Simulation summary

M'-type GdTaO4 | r2SCAN | net magnetic moment μ 0.00 μ_B/atom; vs measured: GdTaO4 (C2/c): saturation moment per atom 1.147 μB (powder, saturating magnetisation at 2 K and 9 T)
hexagonal Zr2TcAl3 (space group P6_3/mmc, No. 194) | r2SCAN | net magnetic moment μ 0.00 μ_B/atom
trigonal KAl(SO4)2 (space group P-3m1, No. 164) | r2SCAN | net magnetic moment μ 0.00 μ_B/atom
orthorhombic MgCd2S3 (space group Cmc2_1, No. 36) | r²SCANh | net magnetic moment μ 0.00 μ_B/atom
B3 BeTe | HSE06 | net magnetic moment μ 0.00 μ_B/atom
NbBe4 (space group I4/mmm) | r2SCAN | net magnetic moment μ 0.00 μ_B/atom
rhombohedral TiMoC2 (space group R-3m, No. 166) | r2SCAN | net magnetic moment μ 0.00 μ_B/atom
trigonal Mg2In2S5 (space group P-3m1, No. 164) | HSE06 | net magnetic moment μ 0.00 μ_B/atom
rhombohedral Zr2AsTe2 (space group R-3m, No. 166) | LDA | net magnetic moment μ 0.00 μ_B/atom
monoclinic Cu2TiSe3 (space group C2/m, No. 12) | r²SCAN+rVV10 | net magnetic moment μ 0.00 μ_B/atom
hexagonal Ti3SiN2 (space group P6_3/mmc, No. 194) | PBEsol | net magnetic moment μ 0.00 μ_B/atom
rhombohedral CaCr2F12 (space group R-3, No. 148) | r²SCAN+rVV10 (remark: the magnetic order is undecided) | net magnetic moment μ 0.13 μ_B/atom